Task: estimate the r²SCAN result for the Mo3Ti3B4(122) surface in Amm2.
Answer: surface energy per unit area 3.01 J/m^2

Q: What does the RPA on a reaction (on r2SCAN's orbitals) give for CuAu-ordered InCuS2?
A: The ΔE_RPA for loss of S(s) is 1.22 eV per S atom.

Task: estimate the r²SCAN result for the Pb3Zr5(11-22) surface in P63/mcm.
Answer: surface energy per unit area 1.38 J/m^2

Q: What does spin-polarised G0W0 from HSE06 give for MoV3O6 in R3?
A: The E(lowest unoccupied d) − E_CBM (G₀W₀/HSE06) is 0.00 eV.

Task: estimate the r²SCAN result for Co4InGe3 in R3.
Answer: K0 155 GPa

Task: estimate the r²SCAN result for RuSc2 in I4/mcm.
Answer: atomic volume 19.8 Å^3/atom

Q: What does r²SCAN give for CrB-type YSi in Cmcm?
A: The enthalpy of formation is -0.90 eV atom⁻¹.
Measurements on it find a formation enthalpy of -135 kJ/mol (298 K).

Task: estimate the r²SCAN result for NiNdC2 in Amm2.
Answer: enthalpy of formation -0.36 eV atom⁻¹

Q: What does r²SCAN give for Fe2Co5 in C2/m?
A: The modulus of elasticity in shear is 113 GPa and the Young's modulus is 285 GPa.

Task: estimate the DD-RSH-CAM with spin-orbit coupling result for Ga8O18B4 in Cm.
Answer: theoretical difference between the lowest direct and fundamental band gaps (E_dir − Eg) in DD-RSH-CAM 0.02 eV

Q: What does the relaxation of a second structure type (r2SCAN) give for half-Heusler ScNiBi in F-43m?
A: The DFT energy gap difference (ZrBeSi-type minus starting phase) is -0.26 eV and the ΔV/V for the transformation to the ZrBeSi structure type is -4.2 %.

Q: What does r2SCAN+rVV10 give for the CuAsTe(100) surface in Pnma?
A: The surface energy per unit area is 0.50 J/m^2.

Task: estimate the r²SCAN result for Ti2Ge3 in Cmce.
Answer: magnetization M 0.00 μ_B/atom

Task: estimate the HSE result for Ni2MgO4 in I41/amd.
Answer: theoretical Eg^dir 2.36 eV, theoretical density 4.95 g cm⁻³ and formation energy with respect to competing phases 69 meV/atom

Task: estimate the r2SCAN+rVV10 result for KCaSiO4H in P21.
Answer: K0 82 GPa

Task: estimate the r²SCAN result for Ba2NBr in R-3m.
Answer: theoretical density 5.21 g cm⁻³, formation energy with respect to competing phases -40 meV/atom and cohesive energy 4.00 eV atom⁻¹

Q: What does r2SCAN+U give for perovskite CrGdO3?
A: The theoretical density is 7.63 g cm⁻³ and the formation energy with respect to competing phases is -76 meV/atom.
In the lab, it shows a density of 7.662 g/cm³ (perovskite, from unit-cell volume).

Task: estimate the r²SCAN result for the (102) surface of Ta5Ga3 in I4/mcm.
Answer: surface energy per unit area 2.54 J/m^2

Task: estimate the DD-r2SCANH with spin-orbit coupling result for Al2TeS2 in Cc.
Answer: theoretical electronic band gap 2.80 eV

Task: estimate the r²SCAN result for Ra3Ge4P6 in P21/m.
Answer: enthalpy of formation -0.64 eV atom⁻¹

Task: estimate the r²SCAN result for cubic SrF2.
Answer: atomic volume 16.2 Å^3/atom
Experiment gives it a volume of 16.26 Å³/atom (diffraction).

Q: What does r²SCAN give for Ni5Th in P6/mmm (remark: not an altermagnet)?
A: The maximum spin polarization of the current over all directions is 0.00 %, the largest altermagnetic band splitting is 0.00 eV and the average AM spin splitting is 0.000 eV.

Q: What does diffusion Monte Carlo on cohesion (with LDA's fixed nodes) give for Sr2NBr in R-3m?
A: The diffusion Monte Carlo cohesive energy is 3.91 eV atom⁻¹.

Q: What does HSE give for ordered AuI1.5Br0.5 in P-1?
A: The theoretical Eg^dir is 1.00 eV.

Q: What does r²SCAN give for Th2C in Fd-3m?
A: The atomic volume is 25.0 Å^3/atom.

Task: estimate the r²SCAN result for Mn6NbGe6 in P6/mmm.
Answer: theoretical density 7.88 g cm⁻³, formation energy with respect to competing phases 30 meV/atom, cohesive energy 3.96 eV atom⁻¹ and total density of states (TDOS) at EF 0.24 per eV per atom

Task: estimate the r²SCAN result for the Pt3Ge(211) surface in I4/mcm.
Answer: E_vac − EF 5.20 eV

Q: What does r²SCAN give for the (101) surface of BaCaGe in Pnma?
A: The ionisation energy is 2.33 eV.

Task: estimate the r²SCAN result for the PtSc2(101) surface in Pnma.
Answer: surface energy per unit area 1.48 J/m^2

Q: What does DFT-LDA give for ZrNiSb in Pnma?
A: The enthalpy of formation is -0.72 eV atom⁻¹.

Task: estimate the the RPA on a second structure type (on r2SCAN's orbitals) result for CdKAs in P4/nmm.
Answer: relative energy ΔE of the half-Heusler structure (RPA) 261 meV/atom

Q: What does r2SCAN+rVV10 give for the (001) surface of NaLa(CO3)2 in Pmc21?
A: The surface energy per unit area is 0.75 J/m^2.